Crystal	Symmetry	Case	Method	Remark	Result	lab value
half-Heusler VRuSb	F-43m	(110) surface, 10.6 Å film	r2SCAN+rVV10	-	conduction band minimum below the vacuum level 4.4 eV	-
ordered Mg0.5Zn0.5Se0.75Te0.25	Cm, no. 8	(010) facet, 10.4 Å thick film	HSE06	-	mean distance to the closest neighbouring atom 2.490 Å; vertical distance between the film's topmost and bottommost nuclei 9.101 Å; min. internuclear distance 2.381 Å	-
MoInO4	Cmmm, no. 65	-	PBEsol+U+SOC	-	computed bandgap 1.8 eV	-
Ti2TlC	P63/mmc, no. 194	-	rSCAN	-	D(E) averaged from about 0.4 eV below to about 0.4 eV above E_F 0.356 states/eV per atom	-
HfMo2Ga2	-	(100)-oriented film, around 10 Å in thickness, indices relative to the ordered structure's axes, outermost Ga exchanged for Al	HSE06	-	computed bandgap 0.0 eV	-
InVCGe	R3m, no. 160	-	rev-vdW-DF2	-	unit-cell parameter a 2.977 Å; lattice constant c 24.52 Å; density 6.626 g/cm³; mean distance to the closest neighbouring atom 2.317 Å; average layer spacing d_avg 8.175 Å	-
Sc4HfCu5	P4/mmm, no. 123	-	r2SCAN	-	D(E) averaged from about 0.2 eV below to about 0.2 eV above E_F 0.771 states/eV per atom	-
Pd5Zn2Si	Pbam, no. 55	(100) facet, 10.7 Å thick film	r2SCAN	-	vacuum work function 4.5 eV	-
rubidium iron molybdate	P-3, no. 147	-	PBEsol	not the ground state	highest spin magnetic moment among all atomic sites 3.885 μ_B	ordered moment 3.9 μB (for Fe, 2 K, neutron diffraction)
ordered Cs0.5Rb0.5AgBr3	I-4m2, no. 119	-	PET-OMat-S (machine-learned potential)	-	volume 34 Å^3/atom	-
ZrTi3Pt4Pd8	I4/mmm	-	r2SCAN+SOC	-	volume 15 Å^3/atom	-
CoAuSn4	R-3m	-	SevenNet-0 (machine-learned potential)	-	lowest Γ-point phonon frequency excluding acoustic modes (imaginary reported as negative) 40.98 cm⁻¹	-